Within r2SCAN meta-GGA, an isolated sheet of BiScSe2Te (space group R3m) (2 layers) (remark: doubtful: the gap is so narrow that the bands may be crossed or inverted) is found to have a calculated bandgap of 0.1 eV. Within DFT (PBE), the (010) face of chalcostibite CuSbS2 (5.7 Å film) is found to have a calculated bandgap of 0.8 eV. Experimentally, bulk CuSbS2 (Pnma) has a band gap of 1.5 eV. Mo2S3Se (space group Cm) was studied in HSE06@PBE, where its calculated bandgap equals 1.2 eV. In experiments on Mo2S3Se (alloy, P63/mmc), the optical gap is 1.79 eV (1 layer, photoluminescence). The (11-20) face of mercury titanium nitride HgTiN2 (space group P3m1) (3.4 Å film) was studied in DFT-LDA, where its calculated bandgap equals 1.6 eV. A sheet of Sb2Te3 (space group R-3m) (1 layer) was studied in PBEsol+D3(BJ), where its calculated bandgap equals 0.8 eV. In experiments on bulk Sb2Te3 (R-3m), the band gap is 0.28 eV. The (110) face of rock-salt ScS (space group Fm-3m) (7.3 Å film) was studied in BLYP, where its calculated bandgap equals 0.0 eV. Experimentally, bulk ScS (Fm-3m) has a band gap of 0 eV (a metal, no gap). Within DFT (PBEsol), the (100) face of lanthanum tantalum oxide LaTaO4 (space group I-4m2) (4.0 Å film) is found to have a calculated bandgap of 4.1 eV. The (010) face of nisbite (NiSb2) (15.7 Å film) was studied in DFT (PBE), where its calculated bandgap equals 0.0 eV. the indium gallium selenide InGaSe2 (space group R3m) was studied in r2SCAN meta-GGA, where its calculated bandgap equals 0.8 eV. Within DFT (PBE), the (11-20) face of Sn2GeSi (space group P3m1) (4.3 Å film, hydrogen-capped) is found to have a calculated bandgap of 2.2 eV. A (110)-oriented film of lithium iodide LiI (about 11 Å thick, with Br for the outermost I) was studied in DFT (PBE), where its calculated bandgap equals 3.3 eV. the zirconium titanium tungsten silicide Zr2TiWSi8 (space group C222) was studied in SCAN, where its calculated bandgap equals 0.0 eV. Within DFT (PBE), the (11-20) face of Ga2AlAsSb2 (space group P3m1) (4.3 Å film) is found to have a calculated bandgap of 1.3 eV. Within r2SCAN+D3(BJ)-ATM, the bismuth iridium niobium sulfide BiIr2NbS8 (space group Pmn21) is found to have a calculated bandgap of 0.1 eV. Within r2SCAN+D3(BJ), a sheet of 2H-SnS2 (space group P-3m1) (2 layers) is found to have a calculated bandgap of 1.8 eV. As measured, SnS2 (P-3m1) has a band gap of 2.27 eV (monolayer). A (010) film of MgZn2O3 (about 15 Å thick ({110} on the underlying cubic axes)) was studied in HSE06 hybrid DFT, where its calculated bandgap equals 3.2 eV. Within optB88-vdW, an isolated sheet of MoSTe (space group P-3m1) (5 layers) (remark: doubtful: the gap is so narrow that the bands may be crossed or inverted) is found to have a calculated bandgap of 0.1 eV. Within WC, the tantalum niobium vanadium nitride Ta2Nb3VN6 (space group P3) is found to have a calculated bandgap of 0.0 eV. Within DFT (PBE), the (11-20) face of Cu2TeSe (space group P-6m2) (4.1 Å film) is found to have a calculated bandgap of 0.0 eV. Within HSE06 hybrid DFT, alpha-MgH2 (space group P42/mnm) is found to have a calculated bandgap of 4.8 eV. Sc2TaNbN4O2 (space group Amm2) was studied in r2SCAN meta-GGA, where its calculated bandgap equals 1.7 eV. The (100) face of manganese tin germanide MnSnGe (space group P4/nmm) (10.8 Å film) was studied in WC (remark: not the ground state), where its calculated bandgap equals 0.0 eV. Within PBE0@PBE, an isolated sheet of Sb4SeS5 (space group Cm) (3 layers) is found to have a calculated bandgap of 0.9 eV. Within PBE+D3, the (111) face of antifluorite Li2Se (13.7 Å film) is found to have a calculated bandgap of 3.2 eV.